Simulation summary

Crystal, Space group, Case, Theory, Remark, Result, experimental value
ordered Sn0.25Si0.25Ge0.5, Pmm2, -, PET-MAD-S 1.6 (machine-learned potential), -, lowest zone-centre optic mode frequency (negative when imaginary) 76.57 cm^-1, -
3C-SiC, F-43m, +3% uniaxial strain along [110], SevenNet-l3i5 (machine-learned potential), without LO-TO splitting, highest-frequency Γ mode without LO–TO splitting 692 cm^-1, "unstrained SiC (3C (zinc blende), F-43m): highest zone-centre phonon = 797.5 cm⁻¹ (292 K, FTIR reflectance)"
Re2MoTi, Fm-3m, at the lattice parameters of TiMoMn2, PET-OMat-S (machine-learned potential), -, lowest zone-centre optic mode frequency (negative when imaginary) 219.8 cm^-1, -
SiGe, P63/mmc, -, PBEsol, doubtful: it includes the strain energy of another functional's geometry, total-energy difference E − E_Pm 251.8 meV/atom, -
CrCoI4, Cmmm, at 2 GPa, PBEsol, -, atomic volume 26.6 Å³/atom, -
dhcp lanthanum, P63/mmc, -, PBEsol, -, lowest zone-centre optic mode frequency (negative when imaginary) 31.44 cm^-1, -
BiSbSeTe2, -, "2D slab, uniaxial ΔL/L_0 = +1.6% along the in-plane direction orthogonal to a shortest lattice vector", MACE-MPA-0 (machine-learned potential), -, lowest zone-centre optic mode frequency (negative when imaginary) 38.12 cm^-1, -
Sn3CdO4, P4mm, -, PBE0@PBE, -, calculated band gap E_g 1.82 eV, -
BiFeSr2O6, I4/mmm, -, PBE+U, -, magnetic moment 0.00 μ_B/atom, -
C14 Laves phase Fe2Nb, -, ISPIN = 1, r2SCAN, -, DOS near E_F (about ±0.4 eV) 1.391 states/eV per atom; relative energy vs. the run started from ferromagnetic order 406.7 meV per Fe atom, -
Sn2PtGd, P4/mmm, -, MACE-MPA-0 (machine-learned potential), -, ΔE_f -0.62 eV atom⁻¹, -
BiLuNaI, P4/mmm, -, MACE-MPA-0 (machine-learned potential), -, lowest zone-centre optic mode frequency (negative when imaginary) 36.48 cm^-1, -
yttrium chromite, R-3c, -, r2SCAN, -, magnetic moment 0.00 μ_B/atom, -
GaCsS2-mC16, -, +1.2% isotropic strain within the (001) plane, PBE, -, atomic volume 33.7 Å³/atom, unstrained GaCsS2 (C2/c): volume = 30.83 Å³/atom (diffraction)
L12 Ni3Pt, -, at the lattice parameters of PtCu3, CHGNet 0.3.0 (machine-learned potential), without LO-TO splitting, highest-frequency Γ mode without LO–TO splitting 192 cm^-1, -
NbTiN2, P2/m, -, PET-OMat-S (machine-learned potential), without LO-TO splitting, highest-frequency Γ mode without LO–TO splitting 572 cm^-1, -
ordered Hg0.2Zn0.8Te, I-4, -, PBEsol, -, ΔE_f -0.35 eV atom⁻¹, -
AlB2-type yttrium diboride, P6/mmm, +1% isotropic strain within the (0001) plane, PBE, -, unit-cell parameter a 3.329 Å; c-axis lattice parameter 3.838 Å; mass density 4.984 g/cm^3; average distance from each atom to its closest neighbor 2.187 Å; shortest bond length from B to its first coordination sphere 1.922 Å; first-shell B bond distance (max.) 1.922 Å, "unstrained YB2 (AlB2 type, P6/mmm): density = 5.07 g/cm³ (calculated from lattice constants, X-ray density); unstrained YB2 (hexagonal, P6/mmm): a = 3.298, c = 3.843 Å"
ReMoW2Se8, Pm, +2.4% uniaxial strain parallel to [100], PBE+D3(BJ), -, unit-cell parameter a 6.056 Å; cell length b 3.231 Å; c-axis lattice parameter 12.64 Å; mass density 8.659 g/cm^3; average distance from each atom to its closest neighbor 2.535 Å; shortest bond length from Mo to its first coordination sphere 2.492 Å, -
Ni5Pt2Fe, P4/mmm, "+1.5% (001) biaxial strain, out-of-plane dimension fixed", EAM (force field), -, "strain-induced change in total energy 6.528 meV/atom; average in-plane normal stress (+ tensile, − compressive) 5.832 GPa", -
cubic perovskite CdTiO3, Pm-3m, -, PBEsol, -, DOS near E_F (about ±0.2 eV) 0.016 states/eV per atom, -
SnPSe3, P21/c, -, HSE06@PBE, -, calculated minimum direct band gap 2.093 eV, band gap = 1.73 eV (single crystal)
ZnCd5Te6, P31m, +1% biaxial strain in the (0001) plane, HSEsol, -, calculated band gap E_g 1.42 eV, -
Ba3ZrTi2O9, Pmm2, -, HSEsol, -, calculated band gap E_g 3.56 eV, -
Al4IrPt3, R3, -1% uniaxial strain parallel to [0001], PET-MAD-S 1.6 (machine-learned potential), -, atomic volume 14.3 Å³/atom, -
TiMo3S8, P-6m2, -, r²SCAN+rVV10, "doubtful: the average over energy may be far from the value at the Fermi level itself, and can even change the other way", DOS near E_F (about ±0.4 eV) 0.115 states/eV per atom, -
rock salt rubidium bromide, Fm-3m, -3% uniaxial strain parallel to [001], HSE06@PBE, -, calculated band gap E_g 5.47 eV, "unstrained RbBr (rock salt, Fm-3m): band gap = 7.2 eV (mostly low-temperature values)"
B2 YZn, -, -, PBEsol, -, atomic volume 21.8 Å³/atom, volume = 22.90 Å³/atom (diffraction)
tungsten diselenide, -, "2D slab, at the lattice parameters of WS2", HSE06, -, IP 5.36 eV, -
low cristobalite (silica), -, "under uniaxial strain of +2% in the [110] direction, other dimensions fixed", PBE, -, calculated minimum direct band gap 5.455 eV, "unstrained SiO2 (P42/mnm): optical gap = 8.75 eV (single crystal, 290 K, optical absorption threshold)"
As6SSe4Te4, -, "2D slab, at the lattice parameters of Sb6SSe4Te4", PBEsol0, "doubtful: a control may not isolate what it is meant to, or may not be quite as described", calculated band gap E_g 2.00 eV, -
Ta5C2N3, R-3m, -, PBE, -, DOS near E_F (about ±0.2 eV) 0.387 states/eV per atom, -